Ti6Al3CN2 in C2/m, no. 12 was studied in HSE12s, where its volume equals 13.1 Å^3/atom. AgIn5S4Se4 in P-42m was studied in PET-OMat-S (machine-learned potential), where its volume equals 28.6 Å^3/atom. Pd5Ge in R32, no. 155 was studied in SCAN+rVV10, where its volume equals 14.5 Å^3/atom. ordered Hg0.25Mg0.75Te0.5Se0.5 in Amm2, no. 38 was studied in DFT (PBEsol), where its volume equals 30.1 Å^3/atom. Within r²SCAN+rVV10, WSTe in R3m, no. 160 is found to have a volume of 21.7 Å^3/atom. ordered Ti4FeZn0.5Cd0.5 in I4/mmm, no. 139 (+1.5% uniaxial strain along [001]) was studied in r2SCAN meta-GGA, where its volume equals 15.7 Å^3/atom. Within HSE06 hybrid DFT, Rb2Na2HgAs2 in R-3m is found to have a volume of 36.3 Å^3/atom. MgP2O6 in C2/m, no. 12 was studied in rMS-RPBEl, where its volume equals 11.9 Å^3/atom. Within DFT (PBEsol), SrAu4P2 in R-3m, no. 166 is found to have a volume of 19.2 Å^3/atom. ScPtGa in P63/mmc, no. 194 was studied in BEEF-vdW, where its volume equals 17.5 Å^3/atom. KNa2InCl6 in R-3, no. 148 was studied in r2SCAN meta-GGA, where its volume equals 28.0 Å^3/atom. Within r²SCAN+rVV10, V3Al in P4/mmm, no. 123 is found to have a volume of 13.7 Å^3/atom. Within r²SCAN+SOC, MgRuIrSn in F-43m, no. 216 is found to have a volume of 15.5 Å^3/atom. Within vdW-DF, Ca3CdO4 in Pm-3m is found to have a volume of 14.5 Å^3/atom. BaSi6N8O in Imm2 (-1.2% biaxial strain in the (001) plane) was studied in CHGNet 0.3.0 (machine-learned potential), where its volume equals 12.0 Å^3/atom. Cs6H4IBr in C2/m was studied in r2SCAN meta-GGA, where its volume equals 39.3 Å^3/atom. BN in F-43m (+2.4% biaxial strain in the (110) plane) was studied in PET-MAD-S 1.6 (machine-learned potential), where its volume equals 6.1 Å^3/atom. Experiment gives unstrained BN (F-43m) a volume of 5.91 Å³/atom (diffraction). MgScCu4 in F-43m, no. 216 (+1% uniaxial strain along [111]) was studied in DFT-LDA, where its volume equals 13.8 Å^3/atom. Within HISS+SOC, LaYCN2O2 in P3m1 (at 15 GPa) is found to have a volume of 13.7 Å^3/atom. Within rigid-ion Morse (force field), ordered Zr0.5Ti0.5GeO4 in Immm, no. 71 is found to have a volume of 10.5 Å^3/atom. Within AM05, InGa5P6 in P31m, no. 157 is found to have a volume of 20.9 Å^3/atom. Within DFT (PBEsol), InAlO3 in Pmn21 is found to have a volume of 16.8 Å^3/atom. Bi2Se2Te in Immm, no. 71 was studied in PET-OMAD-S (machine-learned potential), where its volume equals 33.7 Å^3/atom. As measured, Bi2Se2Te (R-3m) has a volume of 29.43 Å³/atom (diffraction). Within r2SCAN meta-GGA, In4NAs3 in R3m, no. 160 (-2.4% biaxial strain in the (0001) plane) is found to have a volume of 24.2 Å^3/atom. Within DFT (PBEsol), PbSi4C in Imm2, no. 44 is found to have a volume of 19.0 Å^3/atom. ZrS2 in Cmc21, no. 36 was studied in HSE06+D3(BJ), where its volume equals 21.6 Å^3/atom. CuAu-I-type MnNi was studied in r2SCAN meta-GGA, where its volume equals 12.0 Å^3/atom. In experiments on it, the volume is 11.89 Å³/atom (diffraction). Within HSE06 hybrid DFT, Cd3Al3Bi3SeS2 in Cm, no. 8 is found to have a volume of 29.2 Å^3/atom. Within r2SCAN meta-GGA, Pd6CuAu2Zn3 in Cmmm, no. 65 (at 20 GPa) is found to have a volume of 13.3 Å^3/atom. LiCu2BiS4 in I-42m, no. 121 was studied in HSE12, where its volume equals 21.0 Å^3/atom. Cs2CuCl in Cmcm, no. 63 was studied in r2SCAN meta-GGA, where its volume equals 42.2 Å^3/atom. Within r2SCAN meta-GGA, cubic BAs in F-43m, no. 216 (-1.5% uniaxial strain along [001]) is found to have a volume of 13.6 Å^3/atom. Experimentally, unstrained BAs (F-43m) has a volume of 13.63 Å³/atom (diffraction).